Simulation summary

PET-OMAD-S (machine-learned potential) gives Al4AsSb3 (space group P-4m2) a bulk modulus of 55 GPa.

DD-RSH-CAM gives NaScGeO4 (space group I-4) a calculated smallest direct gap of 8.189 eV.

r2SCAN gives Sc2GaAl2N5 (space group R3m) a calculated smallest direct gap of 1.986 eV.

HSE06 predicts that copper aluminum gallium sulfide (Cu3AlGa2S6) (space group C2/m) has a density of 3.965 g/cm³, a mean distance to the nearest neighbour of 2.222 Å, a lattice constant a of 6.216 Å, a lattice constant b of 10.77 Å, a lattice constant c of 7.184 Å and a β of the conventional cell of 106.8 °.

HSE06 gives intermetallic Zr2Cd3 (space group P4/nmm) (remark: without LO-TO splitting) a top optical phonon of 205 cm-1.

HSE06 gives intermetallic Mg2HgPb (space group Fm-3m) a calculated band gap of 0.00 eV.

TASK gives barium strontium platinum oxide (BaSrPt2O6) (space group Amm2) a hole mass (harmonic mean over directions) of 1.880 m_e.

SOGGA11 predicts that intermetallic CoIrPt4 (space group C2/m) has a net moment of 0.51 μB/atom.

r²SCAN+SOC gives Cs4TlI4Cl (space group I4) a volume of 53.5 Å³/atom.

PBEsol gives strontium manganese oxide (Sr2MnO3) (space group Immm) (+1% uniaxial deformation along [010]) a volume of 14.3 Å³/atom.

vdW-DF-C09 gives Na3AlP2 (space group Ibam) a volume of 22.1 Å³/atom. As measured, Na3AlP2 (Ibam) has a volume of 22.63 Å³/atom (diffraction).

PBEsol gives indium gallium aluminum antimonide (InGaAlSb3) (space group Cm) a transverse speed of sound in a polycrystal of 2.256 km/s and an elastic Debye temperature of 238.7 K.

PBEsol gives barium strontium sulfide (BaSr3S4) (space group P4/mmm) a volume of 28.0 Å³/atom.

mBEEF predicts that SiGe (space group C2/m) has a calculated smallest direct gap of 1.320 eV.

WC predicts that PdNi2Al (space group P4/mmm) (-1% uniaxial strain along [001]) has a density of states within about 0.2 eV of the Fermi level of 1.010 states/eV per atom, a mean Fermi velocity of 2.451 10⁵ m/s, a spin polarisation near the Fermi level of -22.96 % and a largest spin moment on one atom of 0.211 μB.

r²SCAN+SOC gives LaPd2Au4 (space group I4/mmm) a volume of 19.1 Å³/atom.

LDA gives InGa3P3Sb (space group P3m1) an energy of formation of -0.22 eV/atom.

PBEsol gives manganese vanadium oxide (Mn2VO4) (space group C2/m) (remark: not the ground state) a lowest optical phonon at the zone centre (negative if imaginary) of 86.57 cm⁻¹.

PBEsol gives Ba2SrZn3O6 (space group C2) an energy of formation of -2.11 eV/atom.

MN12-SX gives iron diarsenide (space group Pnnm) a calculated smallest direct gap of 1.904 eV.

PET-OMAD-S+D3(BJ) (machine-learned potential) predicts that LiAgGa2Te4 (space group I-42m) has an energy of formation of -0.31 eV/atom.

HSE06 gives intermetallic Au2NiIn (space group I4/mmm) a calculated band gap of 0.00 eV.

r2SCAN predicts that intermetallic GaAg3 (space group P-6m2) (lattice parameters set to AuAg3 values) has a resistivity from phonons at 300 K (in the basal plane) of 7.844 μΩ cm, a resistivity from phonons at 300 K (along c) of 6.510 μΩ cm, an electron-phonon coupling constant λ of 0.429 and an electrons' mean free path at 300 K of 16.50 nm.

r²SCAN+D3(BJ) predicts that bismuth thioiodide (space group P21/m) has a lowest optical phonon at the zone centre (negative if imaginary) of 41.21 cm⁻¹.

r2SCAN predicts that RhNiHg2 (space group P4/mmm) (remark: without LO-TO splitting) has a top optical phonon of 195 cm-1.

PBEsol predicts that zirconium mercury sulfide (ZrHgS2) (space group R-3m) (remark: without LO-TO splitting) has a top optical phonon of 334 cm-1.

PET-OMat-S (machine-learned potential) predicts that intermetallic Nb2RuNi (space group P4/mmm) (lattice parameters set to W2RuNi values) (remark: without LO-TO splitting) has a top optical phonon of 300 cm-1.

PBEsol predicts that H4PbNCl3 (space group R3) has a static permittivity of 15.4.

LDA predicts that hafnium tantalum vanadium carbide (HfTaVC2) (space group C2) has a calculated band gap of 0.00 eV.

OFR2 predicts that BeZn3Te4 (space group I-42m) (+2% biaxial strain in the (001) plane, other dimensions held) has an energy relative to the unstrained cell of 7.044 meV/atom and a mean in-plane stress, positive in tension of 2.147 GPa.

PBEsol predicts that ZrPb2CGe2 (space group I-4m2) has a density of 7.995 g/cm³, a mean distance to the nearest neighbour of 2.489 Å, a lattice constant a of 3.409 Å, a lattice constant c of 23.69 Å and a mean distance from the Zr site to its 4 nearest neighbours of 2.735 Å.

SCAN+rVV10 predicts that titanium aluminum carbide (Ti3AlC) (space group Pm-3m) has an energy of formation of -0.68 eV/atom.